| compound | space group | case | functional | remark | result | measured |
|---|---|---|---|---|---|---|
| monoclinic Mg2CdHgSe4(010) | Cm | 8.6 Å thin film | LDA | - | conduction band minimum below the vacuum level 4.54 eV | - |
| monoclinic Y2Pt6Al | C2/m | - | PBEsol | - | Debye temperature from elastic constants 266.5 K | - |
| tetragonal Hf5Zr2C7 | I4/mmm | - | rev-vdW-DF2 | - | density of states within about 0.4 eV of the Fermi energy 0.151 states/eV per atom | - |
| cubic HfS2(001) | Fd-3m | 12.8 Å thin film | PBEsol | - | IP 5.82 eV | - |
| monoclinic YAgS2(100) | P2/m | 13.0 Å thin film | r2SCAN | - | IP 5.19 eV | - |
| Mn2AsSb | P-6m2 | (11-20) surface, 3.7 Å film | PBEsol+SOC | doubtful: it includes the strain energy of another functional's geometry | specific surface energy 0.75 J m⁻² | - |
| Mg4PdBi | - | slab cut parallel to the (001) plane, ca. 10 Å thick, in the ordered crystal's own setting, outermost Mg sites occupied by Cd | PBEsol | - | average nearest-neighbor distance ⟨d_NN⟩ 2.706 Å; distance between the outermost atomic planes 8.454 Å; nearest-neighbour separation between a substitutional atom and the host film 2.776 Å | - |
| Ta3TeI7 | P63mc | sheet, 2 layers | HISS+SOC | doubtful | IP 5.80 eV | - |
| cubic RhIn2(110) | Fm-3m | 11.1 Å thin film | optB88-vdW | - | workfunction 4.49 eV | - |
| rhombohedral Na4AgI5(11-20) | R-3m | 8.9 Å thin film | r2SCAN | - | IP 5.63 eV | - |
| monoclinic Mg7CuSi4 | Pm | dopants on mutually distant sites | PBEsol+D3(BJ) | - | density of states within about 0.4 eV of the Fermi energy 0.281 states/eV per atom | - |
| tetragonal CrIr | P4/mmm | - | r2SCAN | doubtful: the cells may be in different spin or electronic states, so their differences needn't come from the stated change | density of states within about 0.2 eV of the Fermi energy 0.818 states/eV per atom | - |
| LaAgGeTe3 | P21/m | neutral Te vacancy (next to 1 Ag, 2 Ge and 3 La), 24-atom cell, from the pure elements | WC | doubtful: it includes the strain energy of another functional's geometry | formation energy 2.58 eV | - |
| FeAl2B2 | P4/mbm | - | PBEsol | - | density of states within about 0.4 eV of the Fermi energy 0.382 states/eV per atom; largest local spin magnetic moment μ_spin 0.000 Bohr magnetons; spin polarisation near the Fermi level 0.25 % | - |
| tetragonal BaAlGeF(101) | P4/nmm | 11.6 Å thin film | r2SCAN | - | specific surface energy 0.70 J m⁻² | - |
| rhombohedral ScIn3GaN5 | R3m | Sn_In (site 1 of 3), substituted fraction x = 1/9 | PET-MAD-S 1.6+D3(BJ) (machine-learned potential) | - | ΔE_sub -0.34 eV | - |
| Sc6AlN7 | C2/m | neutral N vacancy (site 4 of 4), 42-atom cell, from the pure elements | PET-OMAD-S+D3(BJ) (machine-learned potential) | - | formation energy 3.51 eV | - |
| hexagonal Ba5Ca | P-62m | - | HISS | - | B_0 8 GPa | - |
| rhombohedral Sc2NO | R-3m | neutral V_O, periodic cell with 28 atoms | r2SCAN | - | density of states within about 0.4 eV of the Fermi energy 0.276 states/eV per atom | - |
| hcp Sn(11-20) | P63/mmc | 11.8 Å thin film | vdW-DF2 | - | workfunction 4.38 eV | Sn (hexagonal): work function 4.38 eV (photoelectric effect) |
| 4H-SnS2 | - | Be_Sn, substituted fraction x = 1/8 | GW (G0W0 from r2SCAN) | - | calculated widest gap in the density of states around E_F 2.273 eV; calculated E_gap (HOMO-LUMO) 2.273 eV | undoped SnS2 (4-layer polytype, P63mc): band gap 2.22 eV (optical absorption) |
| MnP-type PdSi | Pnma | Ge_Pd, substituted fraction x = 1/16 | r2SCAN+SOC | doubtful: it includes the strain energy of another functional's geometry | ΔE_sub 3.28 eV | - |
| Y3ScIn4 | - | slab cut parallel to the (110) plane, approximately 10 Å thick, with Zn on the outermost In sites | PBEsol | - | workfunction 3.50 eV | - |
| tetragonal Y3Rh2Sn(110) | P4/mmm | 9.5 Å thin film | r2SCAN | - | specific surface energy 1.12 J m⁻² | - |
| orthorhombic ordered InAs0.75Sb0.25 | Pmm2 | neutral Li_i, 32-atom cell, μ_i = μ_i(pure element) | SevenNet-l3i5 (machine-learned potential) | - | formation energy -0.50 eV | - |
| Pd5Ag2CuAuSn3 | Cm | - | BEEF-vdW | - | density of states within about 0.4 eV of the Fermi energy 0.373 states/eV per atom | - |
| ZnAlPS | R3m | (11-20) surface, 5.7 Å film | HISS | doubtful: it includes the strain energy of another functional's geometry | specific surface energy 0.86 J m⁻² | - |
| Cu2HgSiS3Se | Cm | (010) surface, 7.8 Å film | HSE12s+SOC | - | IP 6.65 eV | - |
| hexagonal ScZn2 | P-62m | W_Sc, substituted fraction x = 1/9 | rMS-RPBEl | - | density of states within about 0.4 eV of the Fermi energy 0.479 states/eV per atom | - |
| cubic TiIrZnGa(110) | F-43m | 6.5 Å thin film | WC | - | workfunction 4.41 eV | - |
| Mg2PbS3 | P-3m1 | (11-20) surface, 3.8 Å film | HLE17 | - | conduction band minimum below the vacuum level 3.66 eV | - |
| Pt5PdZn4 | P4/mmm | (101) surface, 11.1 Å film | HSE06 | - | density of states within about 0.2 eV of the Fermi energy 0.332 states/eV per atom | - |